{"formula": "rhombohedral Ta5Nb", "sg": "R-3m", "xc": "MACE-MPA-0 (machine-learned potential)", "volume [Å³/atom]": 18.8}
{"formula": "(100) tetragonal FeNi5Ga2 surface", "sg": "I4/mmm", "case": "9.2 Å thick film", "xc": "HSE06", "net moment [μB/atom]": 0.74}
{"formula": "(001) tetragonal YAgSe2 surface", "sg": "P-42_1m", "case": "4.3 Å thick film", "xc": "TASK", "electron affinity [eV]": 2.52}
{"formula": "TiMoSi", "sg": "Pnma", "case": "neutral N interstitial, 24-atom cell", "xc": "MS-B86bl", "density of states within about 0.4 eV of the Fermi level [states/eV per atom]": 0.529}
{"formula": "tetragonal Mn3N2", "sg": "I4/mmm", "xc": "HSE06", "largest spin moment on one atom [μB]": 3.490, "experiment": "ordered moment 3.4 μB (for Mn, 11 K, neutron powder diffraction)"}
{"formula": "(010) orthorhombic Ba5Ca surface", "sg": "Amm2", "case": "8.5 Å thick film", "xc": "r2SCAN", "remark": "doubtful: the cells may differ in a second way, such as a distortion that only some of them made, so their differences needn't come from the stated change", "surface energy [J/m2]": 0.35}
{"formula": "(111) cubic YbPt3 surface", "sg": "Pm-3m", "case": "7.0 Å thick film", "xc": "PBEsol", "remark": "doubtful", "density of states within about 0.2 eV of the Fermi level [states/eV per atom]": 4.360}
{"formula": "orthorhombic SrFe2OSe2", "sg": "Pmmn", "case": "barium atom occupying a strontium lattice site, 1 of 4 replaced", "xc": "PBEsol", "remark": "not the ground state; doubtful: the moment doesn't fit the electron count, so bands are partly filled on this k-mesh", "net spin moment of the cell [μB]": 28.62, "largest spin moment on one atom [μB]": 2.915}
{"formula": "trigonal W4STe7", "sg": "P3m1", "case": "iodine atom occupying a tellurium lattice site (site 1 of 7), 1 of 28 replaced", "xc": "PBEsol", "remark": "doubtful: it includes the strain energy of another functional's geometry", "substitution energy [eV]": 0.65}
{"formula": "triclinic MnWO4", "sg": "P-1", "case": "neutral manganese-on-tungsten antisite, 36-atom host supercell, chemical potentials taken from the elemental phases", "xc": "PBEsol", "defect formation energy [eV]": 1.44}
{"formula": "Sc2MoO6", "sg": "P42/mnm", "case": "(001) surface, 9.3 Å film", "xc": "MACE-MPA-0 (machine-learned potential)", "surface energy [J/m2]": 1.10}
{"formula": "rhombohedral CsK2InCl6", "sg": "R3", "case": "strontium atom occupying a potassium lattice site (site 2 of 2), 1 of 6 replaced", "xc": "PBEsol", "net spin moment of the cell [μB]": 1, "largest spin moment on one atom [μB]": 0.334}
{"formula": "monoclinic Hf3TiN4", "sg": "C2/m", "xc": "BEEF-vdW", "density of states within about 0.4 eV of the Fermi level [states/eV per atom]": 0.370}
{"formula": "B19 TiPd", "sg": "Pmma", "xc": "r2SCAN", "energy of formation [eV/atom]": -0.55}
{"formula": "(100) tetragonal TaCo3 surface", "sg": "I4/mmm", "case": "3.6 Å thick film", "xc": "PBEsol+DMFT", "largest lasting moment of a d shell in the paramagnet [μB]": 0.807, "largest instantaneous moment of a d shell [μB]": 1.576, "mass enhancement of the quasiparticles": 2.170}
{"formula": "Te", "sg": "P3121", "case": "(0001) surface, 7.9 Å film", "xc": "LDA", "work function [eV]": 4.70, "experiment": "Te (P3121): work function 5 eV (photoelectric)"}